DFT results

Crystal, Symmetry, System, Theory, Remark, Result, experiment
potassium tantalate, C2/m, "Ge on the Ta site, substitution level 1/6", HSE06, -, calculated widest gap near the Fermi level 2.924 eV; calculated gap between filled and empty levels 2.593 eV; net spin moment of the cell 1 μB; largest spin moment on one atom 0.777 μB, "undoped KTaO3 (Pm-3m): band gap = 3.6 eV (powder, diffuse reflectance absorption spectroscopy)"
C₅Ta₃Ti₂, R-3m, -, BEEF-vdW, -, density of states within about 0.4 eV of the Fermi level 0.299 states/eV per atom, -
Cu₂LaNi₃, P6/mmm, "Mn on the Cu site, substitution level 1/12", SCAN+rVV10, doubtful: it includes the strain energy of another functional's geometry, substitution energy 0.02 eV, -
ScAu2Zn2Ga, P-3m1, "(11-20) surface, 4.5 Å film", r2SCAN, -, work function 4.22 eV, -
BaCaGa₂Pt₂, P-3m1, "(11-20) facet, 8.8 Å thick film", vdW-DF, doubtful: it includes the strain energy of another functional's geometry, surface energy 0.84 J/m2, -
Ti3Te5, P-1, "neutral Te vacancy (site 3 of 5), 32-atom cell", PBEsol, -, density of states within about 0.4 eV of the Fermi level 0.756 states/eV per atom, -
La2Ru2GeSi, P4mm, -, MACE-MPA-0 (machine-learned potential), -, shear modulus (Hill average) 36.73 GPa; Young's modulus (Hill average) 89.07 GPa; elastic constant C11 158.9 GPa; elastic constant C12 67.23 GPa; elastic constant C13 21.99 GPa; elastic constant C33 42.26 GPa, -
MoNi₂Pt, I4/mmm, "neutral Mo vacancy defect, supercell size: 32 atoms, reference: pure elements", MACE-MPA-0 (machine-learned potential), -, formation energy 1.35 eV, -
K2MgGeS4, C2, -, mTASK, -, calculated widest gap near the Fermi level 4.414 eV; calculated gap between filled and empty levels 4.414 eV, -
Ge₃Ti₅, P6₃/mcm, -, rev-vdW-DF2, -, density of states within about 0.4 eV of the Fermi level 0.746 states/eV per atom, -
Al₂Ru, I4/mmm, "Cd on the Al site, substitution level 1/32", SCAN, -, calculated gap between filled and empty levels 0.000 eV, -
CsPdRbS₂, Imm2, -, mTASK, doubtful, hole mass (harmonic mean over directions) 1.465 m_e, -
AlCu₂Hf, P6₃/mmc, "(10-10) facet, 10.8 Å thick film", r2SCAN+SOC, -, density of states within about 0.2 eV of the Fermi level 0.456 states/eV per atom, -
Co₆IrNi₂Pt, Pm, -, LDA, -, net magnetic moment 1.18 μB/atom, -
As₂CoRhS₂, P2₁, -, PBEsol, -, calculated band gap 0.77 eV, -
Nb₃Ru₅Ta₂, P2/m, "neutral Ta vacancy defect, supercell size: 30 atoms, reference: pure elements", BEEF-vdW, doubtful: it includes the strain energy of another functional's geometry, formation energy 2.81 eV, -